DFT results

Mg3S2Se in I-4m2, No. 119 by PET-MAD-S 1.6 (machine-learned potential) => C44 28.94 GPa, ν_VRH 0.338, v_L (polycrystal) 5.661 km s⁻¹, transverse wave speed c_T in a polycrystalline solid 2.800 km s⁻¹, Debye temperature from elastic constants 325.0 K
6H-silicon carbide in P63mc, No. 186 by DFT-PBE => average volume per atom 10 Å³/atom; vs measured: volume = 10.36 Å³/atom (6-layer polytype, diffraction)
InAl3C3 in P-6m2, +0.75% uniaxial strain along [1-100] by DFT-PBEsol => average transverse strain -0.252 %
Rb2Ge2Cl3Br3 in P-4m2 by PET-OMAD-S (machine-learned potential) => average volume per atom 30 Å³/atom
Cu2InGaO4 in P-3m1, +2% biaxial strain in the (10-10) plane, other dimensions held by PET-MAD-S 1.6 (machine-learned potential) => strain energy 11.85 meV per atom, average in-plane stress (tensile positive) 7.436 GPa
ScSbTe3, ultrathin sheet by DFT-PBE (remark: doubtful: the k-points may have missed a band edge, or a crossing of bands) => electron affinity χ 3.1 eV
LaHfNO2 in Pmma, No. 51 by DFT-PBEsol => softest optical mode frequency at q = 0 (negative if unstable) -230.1 1/cm
Pb6PAs3 in R-3m, No. 166 by rev-vdW-DF2 => average volume per atom 34 Å³/atom
cubic rubidium calcium bromide by DFT (LDA) => formation energy per atom -2.3 eV/atom
CrMoN2 in Pmm2, No. 25 by DFT-r2SCAN => electronic DOS in a window of about ±0.2 eV centered on the Fermi energy 0.607 states/eV per atom, mean magnitude of the group velocity on the Fermi surface 3.599 10⁵ m/s
CeLi2P2 in P4/nmm, No. 129 by DFT-PBEsol => net magnetic moment μ 0.2 μB/atom
Li2VCrO4 in C2/m, No. 12 by DFT-PBE => length of lattice vector a 9.935 Å, unit cell dimension b 2.903 Å, unit-cell parameter c 4.970 Å, D_calc 4.245 g/cm3, average nearest-neighbor distance ⟨d_NN⟩ 2.028 Å, lattice parameter β (conventional cell) 99.27 deg
W2Ta3 in Fmmm, No. 69, -3% uniaxial strain parallel to [100] by DFT-r2SCAN => computed energy gap 0.0 eV
antiferrodistortive strontium titanate, +2% uniaxial strain parallel to [001] by DFT-r2SCAN => softest optical mode frequency at q = 0 (negative if unstable) -190.8 1/cm
K2CdF2Cl2 in P4/mmm, No. 123 by rev-vdW-DF2 => average volume per atom 26 Å³/atom
Pt2SSe3, ultrathin sheet, +4.8% equibiaxial in-plane strain by DFT-PBE (remark: doubtful) => ionization energy 5.9 eV
bronze-phase titanium dioxide, +1.5% axial strain along [010] at fixed cross-section by GFN1-xTB (tight binding) => computed energy gap 2.1 eV; vs measured: TiO2 (TiO2 (B), C2/m): band gap = 3.0 eV (n-type)
Sr2HfTiO6 in I4/m, No. 87 by DFT-PBE (remark: doubtful) => harmonic average of the effective mass of holes over crystal directions 1.871 mₑ
Sn3Ge6Si in R3m, No. 160, +1% biaxial strain parallel to (0001) by GFN1-xTB (tight binding) => average volume per atom 27 Å³/atom
SiO2 (silica) in Imma, No. 74, +0.8% biaxial strain parallel to (100) by DFT-r2SCAN => electron effective mass m* 0.62 mₑ; vs measured: SiO2 (amorphous): electron mass = 0.5 m_e (film, tunnelling effective mass, thermally grown thin oxide, Fowler-Nordheim tunnelling)
Pb3Zn2S4Se in R3m by DFT-PBE => average volume per atom 26 Å³/atom
Mg2GeSiO6 in R3, No. 146, -0.5% biaxial strain parallel to (0001) by DFT-r2SCAN => harmonic average of the effective mass of holes over crystal directions 2.056 mₑ
HfNb2TiO8 in Cmm2, No. 35, +1.5% biaxial strain parallel to (010) by DFT-PBEsol => average volume per atom 12 Å³/atom
MgCdPb2O4 in Pm, No. 6, [001], [010] shear strain component = +5.4% by mBJ (remark: doubtful) => harmonic average of the effective mass of holes over crystal directions 2.886 mₑ
Mn2CoSn in F-43m by DFT-PBEsol => computed energy gap 0.0 eV
monoclinic indium monoselenide by GW (G0W0@PBE) => computed energy gap 1.0 eV; vs measured: InSe (R3m): band gap = 1.35 eV (at an unstated temperature, from exciton peaks in transmission)
BaCaTi2O6 in P4/mmm, No. 123 by DFT (LDA) => average volume per atom 12 Å³/atom
Na2O (sodium oxide) in Fm-3m, No. 225, -1.2% uniaxial strain parallel to [111] by DFT-PBE => computed minimum direct band gap 1.882 eV
SnGeSi2O8 in P1, No. 1, +0.75% uniaxial strain parallel to [001] by DFT-r2SCAN => length of lattice vector a 5.076 Å, unit cell dimension b 6.930 Å, unit-cell parameter c 7.033 Å, D_calc 2.909 g/cm3, average nearest-neighbor distance ⟨d_NN⟩ 1.674 Å, shortest O–X distance (X in the first shell) 1.611 Å
NiAs-type NiTe in P63/mmc, -0.5% biaxial strain in the (0001) plane by PW91 => electronic DOS in a window of about ±0.2 eV centered on the Fermi energy 0.588 states/eV per atom, mean magnitude of the group velocity on the Fermi surface 4.961 10⁵ m/s, strain energy 0.369 meV per atom, average in-plane stress (tensile positive) -0.763 GPa
NbCo2Ni in P4/mmm, No. 123, same cell size and shape as NbCo2Al by RPBE (remark: doubtful: the run may have ended in a false, metastable or unconverged electronic or spin state) => electronic DOS in a window of about ±0.2 eV centered on the Fermi energy 2.397 states/eV per atom, mean magnitude of the group velocity on the Fermi surface 1.580 10⁵ m/s, largest local magnetic moment (spin contribution) 0.000 μ_B
Hf2ZrTiSe8 in P-42m, No. 111 by DFT-PBE (remark: doubtful: it includes the strain energy of another functional's geometry) => formation energy per atom -1.0 eV/atom